Computed values

[PBEsol+D3] SbNS₂Cl₆ in #71, pressurized to 1 GPa (remark: without LO-TO splitting): highest Γ-point phonon frequency = 1518 cm-1
[DFT-HSE06] LaPdGe₂Si in #107, (100) biaxial strain, ε = -1% (remark: without LO-TO splitting): highest Γ-point phonon frequency = 345 cm-1
[SG4] pyrite-type PbO₂ (remark: without LO-TO splitting): highest Γ-point phonon frequency = 535 cm-1; vs expt.: PbO2 (P42/mnm): highest zone-centre phonon = 653 cm⁻¹ (Raman)
[SOGGA11] ScSbSe in #139, in the ScAsSe lattice (remark: without LO-TO splitting): highest Γ-point phonon frequency = 263 cm-1
[DFT (LDA)] VN in I41md (remark: without LO-TO splitting): highest Γ-point phonon frequency = 700 cm-1
[HSE06+D3(BJ)] Sc₂SiGeTe₆ in #146 (remark: without LO-TO splitting): highest Γ-point phonon frequency = 435 cm-1
[rVV10] SnGeSc2S5 in R3m (remark: without LO-TO splitting): highest Γ-point phonon frequency = 335 cm-1
[DFT-PBEsol] SrMg₂CuGa in #107 (remark: without LO-TO splitting): highest Γ-point phonon frequency = 251 cm-1
[DFT-HSE06] FrPdH in #63 (remark: without LO-TO splitting): highest Γ-point phonon frequency = 1557 cm-1
[Stillinger-Weber (force field)] Hg₇S₂Se₃Te₂ in #160 (remark: without LO-TO splitting): highest Γ-point phonon frequency = 330 cm-1
[PET-OMAD-S (machine-learned potential)] VW₃N₄ in #38 (remark: without LO-TO splitting): highest Γ-point phonon frequency = 594 cm-1
[PET-OMat-S (machine-learned potential)] Pb₅S₄Te in #166, (112̄0) biaxial strain, ε = -1% (remark: without LO-TO splitting): highest Γ-point phonon frequency = 222 cm-1
[DFT-r2SCAN] Y₃GaAlN₅ in #107 (remark: without LO-TO splitting): highest Γ-point phonon frequency = 696 cm-1
[PET-OMAD-S (machine-learned potential)] Al₂NP in #31 (remark: without LO-TO splitting): highest Γ-point phonon frequency = 621 cm-1
[SevenNet-0 (machine-learned potential)] ZnMoN₂ in #194 (remark: without LO-TO splitting): highest Γ-point phonon frequency = 802 cm-1
[r²SCAN+rVV10] WTe₂ in #160 (remark: without LO-TO splitting): highest Γ-point phonon frequency = 244 cm-1